MoV3Se8 (space group C2/m), -1.6% biaxial strain in the (001) plane by PET-OMat-S (machine-learned potential) => volume per atom 19.0 A^3/atom
Pb₂SiO₄ (space group I4/mmm) by LDA => volume per atom 12.3 A^3/atom; vs experiment: Pb2SiO4 (C2): volume = 16.01 Å³/atom (diffraction)
Li₂Au₃Cl₆ (space group C2/m), P = 4.5 GPa by MACE-MPA-0 (machine-learned potential) => volume per atom 20.5 A^3/atom
InScPI (space group P4mm), P = 4.5 GPa by rev-vdW-DF2 => volume per atom 22.9 A^3/atom
ZnAl₂ (space group P3̄m1), -1% biaxial strain parallel to (0001) by r2SCAN (remark: doubtful: the k-mesh, or the interpolation on it, may be too coarse) => volume per atom 15.3 A^3/atom
ZrS₂ (space group Fm3̄m) by PET-OMat-S (machine-learned potential) => volume per atom 20.5 A^3/atom
Mg₂Cd₄S₃Te₃ (space group P3m1) by PBEsol => volume per atom 28.6 A^3/atom
Cs2Sn2Cl3Br3 (space group Cm) by MACE-MPA-0 (machine-learned potential) => volume per atom 39.1 A^3/atom
SnSiS₂Se₂ (space group C2) by CHGNet 0.3.0 (machine-learned potential) => volume per atom 27.8 A^3/atom
ordered In₀.₅Al₀.₅N (space group P3m1), uniaxially strained by -1.5% along [0001] by r2SCAN => volume per atom 12.8 A^3/atom
CuO (space group P4₂/mmc), P = 6 GPa by PET-MAD-S 1.6 (machine-learned potential) => volume per atom 10.3 A^3/atom; vs experiment: CuO (C2/c) at ambient pressure: volume = 10.13 Å³/atom (diffraction)
In₂GaP₂As (space group Imm2), -0.75% biaxial strain parallel to (001) by WC => volume per atom 24.3 A^3/atom